Computed values

phonons alone in r²SCAN, at 300 K run on Ti3Mo5Rh2 (P4/mmm, No. 123), spin-orbit: if heavy finished: phonon-limited resistivity at 300 K in r2SCAN, with any correction for spin-orbit coupling = 42.68 μΩ cm, mean free path of electrons at 300 K in r2SCAN, with any correction for spin-orbit coupling = 3.7 nm
first-order quasi-harmonic phonons in HSE06 (with r²SCAN's k-mesh correction) run on zircon-type ZrSiO4 finished: volume at 300 K with vibrations by HSE06 = 10.96 Å³ per atom, share of the positive part of the expansion at 300 K that modes with a negative Grüneisen parameter cancel, by HSE06 = 14 % [experiment: volume = 10.97 Å³/atom (diffraction)]
r²SCAN+U run on Cu2PtO3 (Cccm, No. 66), temperature: 300 finished: share of the heat-carrying phonons' scattering that is by four-phonon collisions at 300 K by the Boltzmann equation in r2SCAN+U = 9.8 %, free path beyond which half of the heat is carried at 300 K by the Boltzmann equation in r2SCAN+U = 165.3 nm, rise in the lattice thermal conductivity in r2SCAN+U at 300 K with one isotope of each element = 2.4 %
r²SCAN run on (0001) GdBiFe2O6 surface (R3, No. 146) (remark: may be polar) finished: surface energy = 0.97 J/m²
HSE run on Sr6La2Al4O15 (C2, No. 5) finished: energy of formation = -3.10 eV per atom
r²SCAN run on Ag2GaBO4 (I-4, No. 82) finished: volume = 11.2 Å³ per atom
HSE run on BiCd2BF4 (I-4, No. 82) finished: energy of formation = -1.97 eV per atom
r²SCAN+U run on beta'-samarium molybdate finished: shear modulus = 28 GPa, Young's modulus = 69 GPa